First-principles data

r²SCAN run on NbErO4 in I-4m2 finished: degree of spin polarisation around EF = -99.99 %, largest single-site spin moment (m_max) = 2.932 μ_B
PET-OMat-S (machine-learned potential) run on Ga2BAsSb2 in Imm2 finished: enthalpy of formation = 0.10 eV/atom
DFT-LDA run on 15R-ZnS in R3m finished: calculated VBM–CBM gap = 2.46 eV; vs expt.: ZnS (zincblende, F-43m): band gap = 3.66 eV (300 K, direct)
PW91 run on PtSi in P6_3mc finished: cell volume per atom = 19.8 Å3/atom; vs expt.: PtSi (Pnma): volume = 14.79 Å³/atom (diffraction)
PBE+D3(BJ) run on Bi2O3 in P-3m1, external pressure of 3 GPa finished: cell volume per atom = 15.0 Å3/atom; vs expt.: Bi2O3 (P-421c) at ambient pressure: volume = 16.91 Å³/atom (diffraction)
PET-OMat-S (machine-learned potential) run on Co3Ru in C2/m finished: enthalpy of formation = 0.15 eV/atom
GGA-PBEsol run on B2NP in Cm, +1.5% equibiaxial strain in (001), other strain components zero finished: orientationally averaged effective hole mass (harmonic average) = 0.397 m_e, E(ε) − E(0) = 6.397 meV/atom, avg. in-plane stress (+ = tension) = 7.986 GPa
r²SCAN run on AlGaNSb in Pmm2 finished: average DOS within approximately ±0.2 eV of the Fermi level = 0.295 states/eV per atom, mean Fermi velocity ⟨vF⟩ = 7.991 10⁵ m/s
RPBE run on HfZrSe3Te, sheet (remark: doubtful) finished: average DOS within approximately ±0.2 eV of the Fermi level = 0.128 states/eV per atom
GGA-PBE run on Na2H4NiSe2O10 in P-1, +2% equibiaxial strain in (100), other strain components zero finished: net magnetization = 0.11 μB/atom
GGA-PBE run on Cr3Ge in Pm-3n, +2% equibiaxial strain in (001) finished: volumetric mass density = 7.660 g/cm³, ⟨dNN⟩ = 2.367 Å, minimum first-shell distance around Cr = 2.266 Å, distance from chromium to the furthest atom in its first coordination sphere = 2.852 Å, out-of-plane strain normal to (001) = -1.150 %; vs expt.: unstrained Cr3Ge (cubic, Pm-3n): density = 7.68 g/cm³
GGA-PBE run on Ga2MgSb2 in R-3m finished: average DOS within approximately ±0.2 eV of the Fermi level = 0.156 states/eV per atom, Voigt–Reuss–Hill shear modulus = 21.17 GPa, isotropic Young's modulus in the Voigt–Reuss–Hill (VRH) scheme = 54.71 GPa, C11 = 81.08 GPa, C12 = 27.93 GPa, C13 = 25.29 GPa
GGA-PBE run on PdNiSi2 in Pmn2_1 finished: average DOS within approximately ±0.2 eV of the Fermi level = 0.264 states/eV per atom
GGA-PBE run on Pt3SSe5, isolated sheet (remark: doubtful) finished: electron affinity χ = 4.50 eV
PET-OMat-S+D3(BJ) (machine-learned potential) run on BP, isolated sheet finished: lowest zone-center optical phonon frequency (negative if imaginary) = 293.2 cm-1
GGA-PBEsol run on VCoSr2O6 in P4/mmm, external pressure of 16 GPa finished: lattice parameter along the a axis = 3.723 Å, c-axis length = 7.293 Å, volumetric mass density = 6.260 g/cm³, ⟨dNN⟩ = 1.979 Å, minimum first-shell distance around V = 1.803 Å, distance from vanadium to the furthest atom in its first coordination sphere = 1.862 Å
GGA-PBEsol run on AlScN2 in R3m, +1.5% equibiaxial strain in (10-10), other strain components zero finished: lowest zone-center optical phonon frequency (negative if imaginary) = 163.1 cm-1, average high-frequency dielectric constant = 6.032, mean long-wavelength refractive index = 2.456
revPBE run on TiHfO4 in I-4m2, external pressure of 3 GPa finished: cell volume per atom = 13.0 Å3/atom
DFT-LDA run on AuCs in Pm-3m finished: cell volume per atom = 32.8 Å3/atom; vs expt.: volume = 38.71 Å³/atom (diffraction)
vdW-DF-cx run on MnCuRbN2 in P-4m2 finished: cell volume per atom = 16.0 Å3/atom
HSE06@PBE run on WO3 in P-42_1m, +0.5% [110] uniaxial strain finished: calculated VBM–CBM gap = 2.94 eV; vs expt.: unstrained WO3 (P21/c): band gap = 2.6 eV (bulk)
GGA-PBE run on MoV2WO10, isolated sheet, +0.5% in-plane biaxial strain finished: largest single-site spin moment (m_max) = 0.890 μ_B, E(ε) − E(0) = 0.000 meV/atom, mean in-plane stress (σxx + σyy)/2 (negative in compression) = 0.123 N/m
BLYP run on Cd2Ni3Co3N2 in P4mm finished: calculated VBM–CBM gap = 0.00 eV
DFT-LDA run on Cu3Ag3Sb2 in Pmm2 finished: lattice parameter along the a axis = 4.246 Å, cell parameter along the b axis = 5.656 Å, c-axis length = 5.450 Å, volumetric mass density = 9.614 g/cm³, ⟨dNN⟩ = 2.662 Å
MACE-MPA-0 (machine-learned potential) run on CrTiC in R3m finished: C44 = 42.41 GPa, Poisson's ratio from the Hill-averaged bulk and shear moduli = 0.348, longitudinal wave velocity of the polycrystalline aggregate = 6.438 km/s, shear sound speed (polycrystalline) = 3.108 km/s, θD from the mean sound velocity = 468.2 K
PBE+D3(BJ) run on InTe in P6_3/mmc finished: cell volume per atom = 35.3 Å3/atom; vs expt.: InTe (Fm-3m): volume = 29.22 Å³/atom (diffraction)
GGA-PBE run on Ga5P3As2 in R3m finished: lattice parameter along the a axis = 3.960 Å, c-axis length = 48.52 Å, volumetric mass density = 4.472 g/cm³, ⟨dNN⟩ = 2.403 Å
GW (G₀W₀@PBE) run on oldhamite (CaS) finished: calculated min. direct gap = 5.184 eV; vs expt.: smallest direct gap = 5.34 eV (NaCl type, single crystal, 2 K, direct gap at X point)
r²SCAN run on ReMoTe4 in P-6m2 (remark: doubtful) finished: net magnetization = 0.16 μB/atom
HSE06@PBE run on In8GeSiO16 in P-1, external pressure of 4 GPa finished: calculated min. direct gap = 2.870 eV
GGA-PBE run on Ga2InAg in C2/m finished: average DOS within approximately ±0.2 eV of the Fermi level = 0.346 states/eV per atom, mean Fermi velocity ⟨vF⟩ = 12.12 10⁵ m/s
GGA-PBEsol run on diamond (C), -1% equibiaxial strain in (001) finished: E(ε) − E(0) = 4.332 meV/atom, avg. in-plane stress (+ = tension) = -12.17 GPa